Computed values

formula & space group & system & functional & remark & electron affinity χ [eV] & measured \\
\hline
Ag$_{2}$S(001) & P2$_{1}$2$_{1}$2$_{1}$, no. 19 & 10.6 Å thick & r²SCAN+D4 & - & 5.13 & Ag2S (P21/c): electron affinity = 3.66 eV \\
CaGeO3 perovskite & Pnma & (100) surface, 8.0 Å film & GGA-PBEsol & - & 4.44 & - \\
Rb$_{3}$AuSn$_{4}$(100) & Pmmn, no. 59 & 17.7 Å thick & r²SCAN & - & 2.83 & - \\
Li2TlCl3 & - & (010) film, about 8 Å thick (on the ordered crystal's own axes), with In for the outermost Tl & DFT-LDA & - & 3.38 & - \\
InAlTe$_{3}$(010) & P2$_{1}$/c, no. 14 & 16.2 Å thick & r²SCAN+rVV10 & - & 4.70 & - \\
Cd$_{4}$HgSeTe$_{4}$(010) & Imm2, no. 44 & 11.4 Å thick & HSE & - & 4.19 & - \\
BaCuBiTe$_{3}$(010) & P2$_{1}$/m, no. 11 & 13.2 Å thick & HLE16 & - & 4.18 & - \\
CaTi2WO8 & C2/m & (100) surface, 10.5 Å film & HSE & - & 4.57 & - \\
W$_{3}$MoS$_{4}$Te$_{4}$ & - & Se$_\text{S}$ (site 2 of 2) in a sheet, substituted fraction x = 1/12 & HSE & - & 3.58 & - \\
2H delafossite CuAlO$_{2}$(10$\bar{1}$0) & - & 12.3 Å thick & PBEsol+U & - & 3.45 & - \\
Pb$_{3}$SnSe$_{3}$Te(110) & P4mm, no. 99 & 9.4 Å thick & GGA-PBEsol & - & 3.92 & - \\
Ag3Cd2BiO6 & C2/m & (010) surface, 5.1 Å film & GGA-PBEsol & - & 4.98 & - \\
Cs$_{2}$PdSb$_{2}$(010) & Cmcm, no. 63 & 22.6 Å thick & HSE & - & 1.28 & - \\
SnGe$_{4}$C(010) & Cm, no. 8 & 3.8 Å thick & DFT-LDA & - & 4.15 & - \\
CsAuS(010) & Cmcm, no. 63 & 8.4 Å thick & HISS & doubtful: differences from other cells or methods may come from unequal k-meshes, smearings or other settings & 1.91 & - \\
Mg$_{2}$NiO$_{3}$(11$\bar{2}$0) & P$\bar{3}$m1, no. 164 & 8.9 Å thick & r²SCAN & - & 3.41 & - \\
ScAlN2 & P3m1 & (11-20) surface, 6.6 Å film & optB88-vdW & - & 2.06 & - \\
MnTeMoO$_{6}$ & P2$_{1}$2$_{1}$2, no. 18 & free-standing 2D crystal, 2-layer stack & HSE03 & not the ground state & 4.72 & - \\
Pb$_{2}$FeBiO$_{6}$(010) & C2/m, no. 12 & 11.3 Å thick & DFT-LDA & not the ground state & 5.08 & - \\
WMoSSe$_{3}$ & - & In$_\text{W}$ in a sheet, substituted fraction x = 1/6 & GGA-PBEsol & doubtful & 5.24 & - \\
In4NP3 & P3m1 & (11-20) surface, 8.0 Å film & HISS & - & 4.05 & - \\
SrCa$_{2}$Te$_{3}$(010) & Immm, no. 71 & 6.4 Å thick & GGA-PBEsol & - & 2.91 & - \\
InGa$_{3}$Se$_{4}$ & - & free-standing 2D crystal & r²SCAN & doubtful & 3.95 & - \\
CuCoS$_{2}$(11$\bar{2}$0) & R$\bar{3}$m, no. 166 & 8.3 Å thick & r²SCAN+rVV10 & - & 5.39 & - \\
Na3CoO2 & P42/mnm & (100) surface, 4.6 Å film & GGA-PBEsol & - & 1.54 & - \\
GaPbIO$_{6}$(11$\bar{2}$0) & P312, no. 149 & 5.2 Å thick & HSEsol & - & 3.73 & - \\
SbSeCl & R$\bar{3}$m, no. 166 & free-standing 2D crystal, 3-layer stack & r²SCAN+D4 & doubtful & 5.34 & - \\
BiSeI(010) & Pnma, no. 62 & 4.2 Å thick & HSE06@PBE & - & 3.80 & BiSeI (Pnma): electron affinity = 4.1 eV (film, UPS ionisation energy minus the measured optical gap) \\
Ca2Cu2PAs & P-6m2 & (11-20) surface, 6.1 Å film & GGA-PBEsol & - & 3.79 & - \\
GdFeO3-type BiRhO$_{3}$(001) & - & 5.3 Å thick & r²SCAN & - & 3.70 & - \\
Li$_{3}$TaO$_{4}$(010) & C2/m, no. 12 & 4.6 Å thick & HSE & - & 4.30 & - \\
MgC$_{2}$ & - & film, in (110) orientation,, ~14 Å thick, outermost C replaced by Ge & HSE & - & 3.54 & - \\